DFT results

| compound | space group | case | method | volume [Å^3/atom] | experiment |
|---|---|---|---|---|---|
| tetragonal CdZn2S3 | I-4m2, #119 | ε_biax = -1% in the (001) plane | PET-OMat-S (machine-learned potential) | 21.9 | - |
| rhombohedral GeSi2N4 | R3m, #160 | - | SevenNet-0 (machine-learned potential) | 9.0 | - |
| CoAs | P63mc | - | SevenNet-l3i5 (machine-learned potential) | 15.7 | CoAs (Cmcm): volume = 13.43 Å³/atom (diffraction) |
| TiSiO4 | R-3m | at 4 GPa | SevenNet-l3i5 (machine-learned potential) | 19.9 | - |
| fluorite-type cobalt disilicide | Fm-3m, #225 | - | rSCAN | 12.5 | volume = 12.87 Å³/atom (diffraction) |
| monoclinic SnSi3O8 | C2/m, #12 | -2% axial strain in the [010] direction | PBEsol | 8.8 | - |
| TaWSi4 | C2/m | +1.2% biaxial strain in the (010) plane | CHGNet 0.3.0 (machine-learned potential) | 14.3 | - |
| cubic potassium arsenide (K3As) | Fm-3m, #225 | ε_biax = +1% in the (110) plane | PBEsol | 32.9 | unstrained K3As (P63/mmc): volume = 36.99 Å³/atom (diffraction) |
| monoclinic Fe3PtNi8 | C2/m, #12 | - | PBEsol | 11.1 | - |
| trigonal MnFe2 | P-3m1, #164 | ε_biax = -2% in the (0001) plane | MEAM (force field) | 11.5 | - |
| tetragonal Ba2TiSnO6 | P4/mmm, #123 | - | PBE | 13.8 | - |
| trigonal Mg2Cd4Se3Te3 | P3m1, #156 | - | PET-OMAD-S (machine-learned potential) | 30.6 | - |